Computed values

Formula	Space group	Case	Method	Remark	Result	expt.
Al6PAs5	Pm	-	GFN1-xTB (tight binding)	-	Debye characteristic temperature from elastic data 339.8 K	-
CsSrBr3	Cm	-	DFT (PBEsol)	-	volume 41.4 Å³/atom	-
PtSeTe	P3m1	-2.4% uniaxial strain along [11-20]	DFT (PBEsol)	-	mean lateral strain ε_lat 0.989 %	-
CdZnTe2	R3m	+2% biaxial strain in the (0001) plane, other dimensions held	bond-order (force field)	without LO-TO splitting	highest phonon wavenumber at q = 0 (without LO–TO splitting) 217 cm^-1	-
ScBi2FeO6	R3	-	SevenNet-0 (machine-learned potential)	-	shear modulus (VRH average) 39.58 GPa; isotropic Young's modulus in the Voigt–Reuss–Hill (VRH) scheme 101.8 GPa; elastic modulus C11 161.5 GPa; elastic modulus C12 79.01 GPa; elastic modulus C13 36.47 GPa; elastic modulus C33 113.4 GPa	-
orthorhombic perovskite BaTiO3	-	(001) biaxial strain, ε = +1%	rigid-ion Morse (force field)	doubtful	E_strained − E_unstrained 2.717 meV/atom; average in-plane stress (σxx + σyy)/2 (tensile > 0) 3.343 GPa	-
AlB3N2P2	P3m1	-	DFT (PBEsol)	-	length of lattice vector a 3.030 Å; length of lattice vector c 9.997 Å; crystallographic density Dx 3.120 g/cm3; avg. NN distance rNN 1.791 Å	-
Ti	P6/mmm	(11-20) biaxial strain, ε = +1.6%	r2SCAN meta-GGA	-	N(E) within ~0.2 eV of EF 0.841 states/eV per atom; E_strained − E_unstrained 6.697 meV/atom; average in-plane stress (σxx + σyy)/2 (tensile > 0) 3.818 GPa	-
CdZn3S2Se2	P3m1	(0001) biaxial strain, ε = -3.6%	HSE06@PBE	-	calculated direct gap Eg,dir 1.390 eV	-
Sn2SiC	R3m	6 GPa	DFT-LDA	-	N(E) within ~0.2 eV of EF 0.353 states/eV per atom; Fermi-surface average of vF 8.289 10⁵ m/s	-
Hf3SnO8	C222	-	r2SCAN meta-GGA	-	formation energy from the elements -3.37 eV atom⁻¹	-
GeCSi6	Cm	(100) biaxial strain, ε = -1.2%	r2SCAN meta-GGA	-	length of lattice vector a 12.92 Å; b-axis lattice constant 3.618 Å; length of lattice vector c 6.106 Å; crystallographic density Dx 2.960 g/cm3; avg. NN distance rNN 2.135 Å; minimum first-shell distance around Si 1.925 Å	-
Bi2TeSe	R-3m	-	optB88-vdW	-	volume 32.4 Å³/atom	-
KLuAg8Sb4	C2/m	1.5 GPa	DFT (PBE)	-	length of lattice vector a 16.61 Å; b-axis lattice constant 4.576 Å; length of lattice vector c 8.496 Å; crystallographic density Dx 8.348 g/cm3; avg. NN distance rNN 2.878 Å; minimum first-shell distance around K 3.282 Å	-
GaAlAs2	P3m1	-	GFN1-xTB (tight binding)	without LO-TO splitting	highest phonon wavenumber at q = 0 (without LO–TO splitting) 321 cm^-1	-
TeO2	P43212	-	DFT (PBE)	without LO-TO splitting	highest phonon wavenumber at q = 0 (without LO–TO splitting) 727 cm^-1	highest zone-centre phonon = 786 cm⁻¹ (single crystal, 85 K, Raman scattering)
Cd4SSeTe2	Pm	0.5 GPa	PW91	doubtful: the gap is so narrow that the bands may be crossed or inverted	calculated direct gap Eg,dir 0.075 eV	-
BaCaTi2O6	P4/mmm	-0.8% biaxial strain in the (110) plane	DFT (PBEsol)	-	calculated band gap 1.71 eV	-
δ3-MoN	-	uniaxial strain ∥ [0001]: +1.2%	PET-OMAD-S (machine-learned potential)	-	E_strained − E_unstrained 2.369 meV/atom; axial stress under uniaxial loading (tensile positive) 6.151 GPa	-
InGaAlAs3	Cm	-	PBE0@PBE	-	calculated direct gap Eg,dir 1.929 eV	-
TaWTi2Si4	Pmm2	(100) biaxial strain, ε = +1%	DFT (PBEsol)	-	longest Ti bond length in the first coordination shell 2.969 Å; out-of-plane strain ε⊥ for the (100) orientation -1.185 %	-
ZrTiS6	-	isolated sheet, under an in-plane biaxial strain of +4.5%	DFT (PBEsol)	-	E_strained − E_unstrained 30.30 meV/atom; mean in-plane 2D stress (positive = tensile) 4.819 N/m	-
SnPb2SeTe2	P-3m1	+1.2% uniaxial strain along [11-20]	SevenNet-0 (machine-learned potential)	-	E_strained − E_unstrained 0.633 meV/atom; axial stress under uniaxial loading (tensile positive) 0.510 GPa	-
Al4SbAs3	P-43m	-	GFN1-xTB (tight binding)	without LO-TO splitting	highest phonon wavenumber at q = 0 (without LO–TO splitting) 363 cm^-1	-
Cs3CuO	P63/mmc	-	DFT (PBEsol)	-	length of lattice vector a 7.766 Å; length of lattice vector c 6.979 Å; crystallographic density Dx 4.357 g/cm3; avg. NN distance rNN 2.986 Å; minimum first-shell distance around Cu 3.884 Å; longest Cu bond length in the first coordination shell 4.203 Å	-
As2GaAlN4	P3m1	-	WC	doubtful: the gap is so narrow that the bands may be crossed or inverted	calculated direct gap Eg,dir 0.217 eV	-
In2GaAlSb4	Pmm2	-	SevenNet-l3i5 (machine-learned potential)	-	formation energy from the elements -0.13 eV atom⁻¹	-
ScInN2	R-3m	(0001) biaxial strain, ε = +0.8%	DFT (PBEsol)	without LO-TO splitting	highest phonon wavenumber at q = 0 (without LO–TO splitting) 572 cm^-1	-
SrCaPCl	P4/mmm	-	DFT (PBEsol)	-	elastic modulus C44 22.62 GPa	-
RuCoNiAl6	P-3m1	+1% biaxial strain in the (0001) plane	DFT (PBEsol)	-	calculated band gap 0.00 eV	-
TaMoCo2	Cmmm	-	DFT-LDA	-	N(E) within ~0.2 eV of EF 0.909 states/eV per atom; Fermi-surface average of vF 4.050 10⁵ m/s	-
Lu2InGaO6	P-3m1	-	DFT (PBEsol)	-	mh* (harmonic average over directions) 0.557 mₑ	-